First-principles data

According to PBEsol, the (010) surface of Y2NiGe (P21/m) (6.1 Å film) has a calculated bandgap energy of 0.0 eV.

According to HSE06, a (100) slab of tetragonal Au2RhY (I4/mmm, #139) (8.0 Å film) has a calculated bandgap energy of 0.0 eV.

According to r²SCAN, a (110) slab of Heusler AlPd2Ti (Fm-3m, #225) (15.3 Å film) has a work function Φ of 4.3 eV.

At the optB88-vdW level, cobalt substituting for copper (Co_Cu) in tetragonal CuNa5O2S (P4/mmm, #123) (1 in 4) shows a total spin moment m_s of the cell of 2 Bohr magnetons and a maximum atom-resolved spin moment of 1.703 Bohr magnetons.

According to r²SCAN, Nb2Ge (I4/mcm) has a DOS within ~0.4 eV of E_F of 0.671 states/eV per atom.

According to PBEsol, a (010) slab of orthorhombic SnSi3CGe3 (Amm2, #38) (12.3 Å film) has a surface formation energy of 0.5 J/m^2.

At the r²SCAN level, a neutral aluminum monovacancy (V_Al) (next to 3 As and 1 P) in orthorhombic ordered AlP0.5As0.5 (Pca2_1, #29) (32-atom cell) shows a mean radial displacement of the defect's first coordination shell (positive outward) of -0.170 angstrom and a maximum atomic displacement in the host lattice of 0.599 angstrom.

At the PBEsol level, a neutral Ag-on-Ba antisite in Ba2AgAuSb2 (P-6m2) (24-atom cell, from the pure elements) shows a ΔE_f of 3.8 eV.

According to HISS, a (001) slab of orthorhombic PdRu5Zr6 (Immm, #71) (13.8 Å film) has a calculated bandgap energy of 0.0 eV.

At the MS-PBEl level, the (0001) surface of RuPt2Al4 (R-3m) (13.7 Å film) (remark: doubtful: it includes the strain energy of another functional's geometry) shows a surface formation energy of 1.6 J/m^2.

At the r²SCAN+D3(BJ) level, monoclinic Pt4HfS4Se6 (C2/m, #12) shows a cell length a of 21.68 angstrom, a unit-cell parameter b of 3.658 angstrom and a unit-cell parameter c of 8.411 angstrom.

According to PBEsol, a (11-20) slab of trigonal RuCrMo2N4 (P3m1, #156) (7.0 Å film) has a surface formation energy of 2.3 J/m^2.

According to HSE06, cesium substituting for barium (Cs_Ba) (site 2 of 4) in monoclinic CrBa5N5 (C2/m, #12) (1 in 20) has a calculated width of the largest electronic gap close to E_F of 0.209 eV, a calculated energy of the lowest unoccupied state relative to the highest occupied state of 0.105 eV, a total spin moment m_s of the cell of 1 Bohr magnetons and a maximum atom-resolved spin moment of 0.012 Bohr magnetons.

According to vdW-DF3-opt2, Cu12Al3Ge (Im-3m) (remark: doubtful: it includes the strain energy of another functional's geometry) has an E_f of -0.1 eV per atom.

According to HISS, a (100) slab of tetragonal ordered ZnSe0.2Te0.8 (I-4m2, #119) (8.5 Å film) has a calculated bandgap energy of 2.8 eV.

According to optPBE-vdW, monoclinic Bi2Sc6SbSe3 (C2/m, #12) has an E_f of -1.2 eV per atom.

Experiment gives bulk SiBiTe3 (R-3) a band gap of 0.25 eV (infrared absorption edge). According to HSE06+D3, an isolated sheet of rhombohedral SiBiTe3 (R-3, #148) (2 layers) has a calculated bandgap energy of 1.7 eV.

At the PBEsol level, tetragonal HgCu2SiS4 (I-42m, #121) shows a Θ_D (elastic) of 299.9 K.

According to mBJ, sulfur substituting for arsenic (S_As) in monoclinic Zn2Si2P3As (C2, #5) (1 in 4) has a calculated width of the largest electronic gap close to E_F of 1.784 eV and a calculated energy of the lowest unoccupied state relative to the highest occupied state of 0.000 eV.

According to PBEsol, hexagonal Au3Ge (P6_3/mmc, #194) has a density of 15.92 g/cc, a mean distance to the closest neighbouring atom of 2.843 angstrom, a cell length a of 5.689 angstrom, a unit-cell parameter c of 4.939 angstrom and an average distance between Au and its 12 nearest neighbours of 2.905 angstrom.

According to HSE06, rhombohedral ordered ScTe0.5Se0.5 (R-3m, #166) has a DOS within ~0.4 eV of E_F of 0.440 states/eV per atom.

According to r²SCAN+rVV10, the (110) surface of Zr5Ru4Ni (P4/mmm) (4.5 Å film) (remark: doubtful: it includes the strain energy of another functional's geometry) has a surface formation energy of 2.1 J/m^2.

According to r²SCAN, hafnium substituting for titanium (Hf_Ti) (site 1 of 3) in tetragonal Rh3Ti5 (P4/mmm, #123) (1 in 20) has a cell length a of 3.086 angstrom, a unit-cell parameter c of 12.84 angstrom, an average nearest-neighbor distance at the 8-coordinate dopant site of 2.701 angstrom and a relative change in volume per atom of 1.115 %.

According to HSE06, a neutral zirconium monovacancy (V_Zr) (next to 5 N and 1 O) in monoclinic Zr5N5O2 (C2/m, #12) (36-atom cell, from the pure elements) (remark: doubtful: it includes the strain energy of another functional's geometry) has a ΔE_f of 6.9 eV.